DFT results

At the DFT-PBE level, the scandium cobalt iridium oxide Sc2CoIrO6 (C2/m) shows an energy of formation of -2.00 eV per atom. At the PET-MAD-S 1.6 (machine-learned potential) level, Li2MgSn (P63/mmc) shows an elastic constant C44 of 13.19 GPa, a Poisson's ratio (Hill average) of 0.210, a longitudinal speed of sound in a polycrystal of 4.544 km/s, a transverse speed of sound in a polycrystal of 2.753 km/s and an elastic Debye temperature of 325.3 K. According to DFT-PBE, zirconia (ZrO2) (Pbcn) (on the lattice of TiO2) has a mean distance to the nearest neighbour of 1.995 Å and a mean distance from the Zr site to its 6 nearest neighbours of 2.084 Å. At the PBE+U level, the niobium vanadium oxide NbV3O8 (Cm) shows a volume of 12.8 Å³ per atom. According to DFT-PBEsol, EuAgBi intermetallic (P6_3/mmc) (+3% biaxial strain in the (0001) plane, other dimensions held) has a largest spin moment on one atom of 6.605 μB, an energy relative to the unstrained cell of 20.97 meV/atom and a mean in-plane stress, positive in tension of 4.123 GPa. At the DFT-PBE level, the strontium manganese oxide SrMn2O4 (C2/c) (+1.5% uniaxial strain along [100], other dimensions held) (remark: doubtful) shows a hole mass (harmonic mean over directions) of 2.390 m_e. At the DFT-PBE level, ordered Zr0.25Ti0.75O2 (C222) (+1.2% shear strain between [100] and [010]) (remark: doubtful: the cells may differ in a second way, such as a distortion that only some of them made, so their differences needn't come from the stated change) shows a mean distance to the nearest neighbour of 1.937 Å. At the PW91 level, ordered Cd0.2Hg0.8Se (I-4m2) shows an energy of formation of -0.40 eV per atom. According to PET-OMAD-S (machine-learned potential), the hafnium tungsten nitride Hf2W3N5 (R-3m) has a lowest optical phonon at the zone centre (negative if imaginary) of -81.94 cm⁻¹. According to DFT-r2SCAN, the strontium lutetium manganese oxide Sr2LuMn3O7 (Pmmm) has a largest spin moment on one atom of 4.090 μB. At the DFT-PBE level, Cs2PdC2 (P-3m1) shows a mean electronic relative permittivity of 5.332 and a long-wavelength refractive index (mean over directions) of 2.309. According to DFT-r2SCAN, the rubidium cesium scandium fluoride Rb2CsScF6 (I4/m) (+2.4% biaxial strain in the (110) plane, other dimensions held) has an energy relative to the unstrained cell of 4.906 meV/atom and a mean in-plane stress, positive in tension of 1.884 GPa. At the optB88-vdW level, the potassium platinum hydride K2PtH4 (I4/mmm) shows a bulk modulus of 19 GPa. According to PET-OMat-S (machine-learned potential), Ti5CN4 (I4/m) has a volume of 9.7 Å³ per atom. According to vdW-DF-C09, ordered CdS0.8Se0.2 (R3m) (at 2 GPa) has a volume of 24.9 Å³ per atom. According to MACE-MPA-0 (machine-learned potential), ordered SrTi0.5Hf0.5O3 (I4/m) has an energy of formation of -3.41 eV per atom. According to DFT-PBEsol, ordered Ta0.5Nb0.5SbO5 (Pm) has a mean electron mass of 0.44 electron masses. At the MACE-MPA-0 (machine-learned potential) level, ZrVCN (P4/mmm) shows an energy of formation of -1.00 eV per atom. At the PBE+D3(BJ) level, KInSn intermetallic (F-43m) shows a volume of 32.9 Å³ per atom. At the DFT-r2SCAN level, the neodymium palladium silicide NdPd2Si2 (I4/mmm) shows a net moment of 0.65 μB per atom. Experimentally, Au (Fm-3m) has a density of 19.32 g/cm³ (cast) and a = 4.08 Å (fcc). At the DFT-r2SCAN level, face-centered cubic gold shows a density of 18.37 g/cm³, a mean distance to the nearest neighbour of 2.931 Å, a lattice constant a of 4.145 Å and a mean distance from the Au site to its 12 nearest neighbours of 2.931 Å. According to DFT-r2SCAN, ordered W0.5Mo0.5PCl (P-6m2) has a calculated band gap of 0.00 eV. At the SCAN level, Hf2AgCd (P4mm) (+3% biaxial strain in the (001) plane) shows a mean Fermi velocity of 5.818 10⁵ m/s, an energy relative to the unstrained cell of 9.049 meV/atom and a mean in-plane stress, positive in tension of 2.815 GPa. According to DFT-PBEsol, the magnesium zinc oxide Mg5ZnO6 (P31m) (at 15 GPa) has a lowest optical phonon at the zone centre (negative if imaginary) of 151.2 cm⁻¹, a mean electronic relative permittivity of 3.161, a long-wavelength refractive index (mean over directions) of 1.778 and a birefringence (extraordinary less ordinary index) of 0.028. According to DFT-PBE, GeTiO4 (Cmmm) has a lowest optical phonon at the zone centre (negative if imaginary) of 65.93 cm⁻¹. At the GW (G0W0@PBEsol) level, AlBN2 (P3m1) (-3% biaxial strain in the (0001) plane) shows a calculated smallest direct gap of 6.158 eV. At the DFT-PBEsol level, HfSi2O6 (C222) (remark: doubtful) shows a calculated band gap of 4.92 eV. According to MACE-MPA-0 (machine-learned potential), Ge3N2O3 (Cmc2_1) has a shear modulus (Hill average) of 68.09 GPa and a Young's modulus (Hill average) of 176.7 GPa. At the PET-OMat-S (machine-learned potential) level, wurtzite silicon carbide shows a lowest optical phonon at the zone centre (negative if imaginary) of 259.3 cm⁻¹. According to PET-OMat-S+D3(BJ) (machine-learned potential), In2SbI (P6_3mc) (remark: without LO-TO splitting) has a top optical phonon of 176 cm⁻¹. At the DFT-r2SCAN level, FeCoMn2 intermetallic (F-43m) shows a density of states within about 0.2 eV of the Fermi level of 0.779 states/eV per atom, a mean Fermi velocity of 3.171 10⁵ m/s, a spin polarisation near the Fermi level of -60.66 % and a largest spin moment on one atom of 3.708 μB. According to DFT-PBE, Ruddlesden-Popper strontium orthostannate (I4/mmm) (+2.4% biaxial strain in the (100) plane) has a volume of 16.2 Å³ per atom.